Calculated properties

Ti6CTe (R-3m) | r²SCAN | reflectance (450 nm): 54 % | reflectance (550 nm): 57 % | reflectance (633 nm): 55 % | reflectance (650 nm): 54 %
monoclinic NaNpWO4(SO4) (C2, no. 5) | r²SCAN | mean electron mass: 5.70 electron masses
tetragonal La5Al2Bi intermetallic (I4/mcm, no. 140) | r²SCAN | plasma frequency: 1.75 eV | rms Fermi velocity: 2.11 ×10⁵ m/s | resistivity times mean free path: 37.5 ×10⁻¹⁶ Ω m² | lowest plasma frequency: 1.58 eV | highest plasma frequency: 1.84 eV | resistivity times mean free path along best axis: 33.7 ×10⁻¹⁶ Ω m²
orthorhombic RhCuZn3 intermetallic (Cmcm, no. 63) | r²SCAN | permittivity at 633 nm (ε1): -7.9 | permittivity at 633 nm (ε2): 12
orthorhombic Ti2Ni3Al intermetallic (Cmmm, no. 65) | r²SCAN | volume: 12.9 Å³ per atom
tetragonal BaRhPF (P4/nmm, no. 129) | r²SCAN | field gradient Vzz (P): -2.13 ×10²¹ V/m² | field gradient's asymmetry (P): 0.00 | field gradient Vzz (F): 1.76 ×10²¹ V/m² | field gradient's asymmetry (F): 0.00
ZrTeSeS (P21/m) | HSE | computed least direct gap: 0.52 eV | computed band gap with spin-orbit coupling: 0.27 eV | computed least direct gap with spin-orbit coupling: 0.57 eV
orthorhombic Ta2FeNi intermetallic (Amm2, no. 38) | r²SCAN | states at the Fermi level per eV per atom of its element (Ta 5d): 0.31 | states at the Fermi level per eV per atom of its element (Fe 3d): 0.24 | states at the Fermi level per eV per atom of its element (Ni 3d): 0.25
orthorhombic francium copper manganese sulfide Fr2CuMnS4 (Fddd, no. 70) | r2SCAN+rVV10 | mean Bader basin volume (Fr): 41.5 Å³ | mean Bader basin volume (Cu): 13.1 Å³ | mean Bader basin volume (Mn): 10.3 Å³ | mean Bader basin volume (S): 31.8 Å³
tetragonal LaY3Mg2 intermetallic (P4/mmm, no. 123) | r²SCAN (remark: metallic, and in good metals electrons carry most of the heat) | bulk over shear modulus: 1.69 | longitudinal sound speed: 3.99 km/s | transverse sound speed: 2.29 km/s | mean sound speed: 2.55 km/s | Debye temperature: 243 K | minimum lattice thermal conductivity: 0.49 W/(m K)
hexagonal lanthanum silver antimonide LaAgSb (P63/mmc, no. 194) | r2SCAN+rVV10 | electrons per atom (filled shells, La 5d): 2.2 | band centre from the Fermi level (filled shells, La 5d): -2.67 eV | electrons per atom (filled shells, La 4f): 0.2 | band centre from the Fermi level (filled shells, La 4f): -2.31 eV | electrons per atom (filled shells, Ag 4d): 9.7 | band centre from the Fermi level (filled shells, Ag 4d): -5.53 eV
orthorhombic strontium indium phosphide Sr3InP3 (Pnma, no. 62) | r2SCAN+rVV10 | bulk over shear modulus: 1.61 | longitudinal sound speed: 4.53 km/s | transverse sound speed: 2.64 km/s | mean sound speed: 2.92 km/s | Debye temperature: 289 K | minimum lattice thermal conductivity: 0.60 W/(m K)
tetragonal nickel platinum niobium oxide NiPtNbO6 (P42nm, no. 102) | r2SCAN+U | magnetisation: 0.35 T | spin polarisation at Fermi level: -42 %
trigonal Ta2Ni4Zn3 intermetallic (P-3m1, no. 164) | r²SCAN | reflectance (450 nm): 50 % | reflectance (550 nm): 51 % | reflectance (633 nm): 51 % | reflectance (650 nm): 50 %
monoclinic NaFeP2O6F2 (P21/c, no. 14) | r2SCAN+U | electrons per atom (filled shells, Fe 3d): 5.6 | band centre from the valence band top (filled shells, Fe 3d): -5.68 eV | electrons per atom (filled shells, P 3p): 1.0 | band centre from the valence band top (filled shells, P 3p): -5.08 eV | electrons per atom (filled shells, O 2p): 5.1 | band centre from the valence band top (filled shells, O 2p): -2.63 eV
ScHf3Al8 (P3m1) | r²SCAN | reflectance (450 nm): 56 % | reflectance (550 nm): 58 % | reflectance (633 nm): 56 % | reflectance (650 nm): 56 %
triclinic MnInO3 (indium manganite) (P-1, no. 2) | HSE | sizes of the largest moments within atomic spheres (Mn): 3.32 μB [measured: MnInO3 (hexagonal manganite, P63cm): ordered moment 3.25 μB (for Mn, 1.5 K, neutron powder diffraction)]
rhombohedral Fe3CrSn2(PO4)6 (R3, no. 146) | r2SCAN+U | log moment slope with log volume: 0.04 | hydrostatic bulk modulus: 109 GPa
monoclinic Pu2Cl3F2 (C2/m, no. 12) | r²SCAN | electron density of states mass: 8.6 m_e | effective density of conduction states at 300 K: 6.4e+20 per cm³ | distance to the next conduction band of its spin: 0.19 eV | distance to the conduction bottom of the other spin: 1.62 eV | hole mass: 33 m_e | hole density of states mass: 18 m_e
BaMg3Pd (Pm-3m) | r²SCAN | interband ε2 (0.5 eV): 23 | interband ε2 (0.75 eV): 18 | interband ε2 (1 eV): 9.8 | interband ε2 (1.25 eV): 11 | interband ε2 (1.5 eV): 10 | interband ε2 (2 eV): 13
Ta3NbFe2 (P4/mmm) | r²SCAN | permittivity at 633 nm (ε1): -4.2 | permittivity at 633 nm (ε2): 22
trigonal rubidium nickel neptunium oxide Rb3NiNp2O9 (P-3m1, no. 164) | r2SCAN+U | net moment: 0.00 μB per atom
ScRh2Ge (P4/mmm) | r²SCAN | wavelength (dip in reflectance): 560 nm | reflectance (dip in reflectance): 47 %
orthorhombic Li5NIBr (Imm2, no. 44) | r2SCAN shifted to the HSE06 gap | refractive index at 589 nm (along a): 1.97 | refractive index at 589 nm (along b): 2.00 | refractive index at 589 nm (along c): 1.97